Simulation summary

Within HSE, hexagonal La2O3 [P-3m1] is found to have a theoretical energy band gap of 5.31 eV. When it is measured, the band gap is 6.0 eV.

Within GGA-PBEsol, NpSi3 [P4/mmm] is found to have a theoretical energy band gap of 0.00 eV.

Within B1WC, ordered In0.5Al0.5BN2 [I-42m] is found to have a theoretical energy band gap of 4.13 eV.

Within DFT-LDA, ordered Mg0.25Hg0.25Zn0.5Te [Fmm2] is found to have a theoretical energy band gap of 0.72 eV.

Mo2Se2Te4W [P3m1] was studied in r2SCAN+rVV10, where its theoretical energy band gap equals 0.61 eV.

Mg3MoN3 [Cmcm] (-0.8% biaxial strain in the (001) plane) was studied in HSE, where its theoretical energy band gap equals 0.00 eV.

Within r²SCAN, ordered Mg0.2Hg0.8S0.8Se0.2 [Imm2] is found to have a theoretical energy band gap of 0.20 eV.

Mo6NbTa5 [Immm] (at 6 GPa) was studied in HSE, where its theoretical energy band gap equals 0.00 eV.

Within DD-PBE0, ordered In0.5Al0.5Cl3 [C2] is found to have a theoretical energy band gap of 6.61 eV.

Within DFT-LDA, Sn3As4 [P-43m] (at 2 GPa) is found to have a theoretical energy band gap of 0.42 eV.

Ti3Ni2Si3Ge [Cm] was studied in HSE, where its theoretical energy band gap equals 0.00 eV.

Hf2NbS3Te3 [P3m1] was studied in optB88-vdW, where its theoretical energy band gap equals 0.00 eV.

Within GGA-PBEsol, Ba2HfOS3 [Immm] is found to have a theoretical energy band gap of 1.55 eV.

Ta6MoW4Ru [Imm2] was studied in mBEEF, where its theoretical energy band gap equals 0.00 eV.

Within GGA-PBEsol, CaCd [Fd-3m] is found to have a theoretical energy band gap of 0.00 eV.

Mo3NbSe7Te [P3m1] (+1% biaxial strain in the (0001) plane) was studied in rev-vdW-DF2, where its theoretical energy band gap equals 0.00 eV.

Al5Ga3N7P [P3m1] was studied in AM05, where its theoretical energy band gap equals 0.00 eV.

Within PBEsol+D3(BJ), O2S [Aea2] (+2% uniaxial strain along [010], other dimensions held) is found to have a theoretical energy band gap of 2.00 eV.

Within LC-ωPBE, Br4Cl2Cs2Te [I4/mmm] is found to have a theoretical energy band gap of 7.14 eV.

Ru6PtNi2 [P-3m1] (at 1.5 GPa) was studied in HISS, where its theoretical energy band gap equals 0.00 eV.

Within B3PW91, ordered PbCd2Se1.5Te1.5 [Cm] (at 4.5 GPa) is found to have a theoretical energy band gap of 1.48 eV.

Within DSH, MgCr2O4 [Fd-3m] (remark: not the ground state) is found to have a theoretical energy band gap of 6.59 eV. Measurements on MgCr2O4 (Fd-3m) find a band gap of 2.98 eV (nanostructure).

Within r²SCAN, AlCo2Nb [Amm2] (on the lattice of NbIrCo2) is found to have a theoretical energy band gap of 0.00 eV.

Within HSE, CoFe7 [Fm-3m] (on the lattice of CoCu7) is found to have a theoretical energy band gap of 0.00 eV.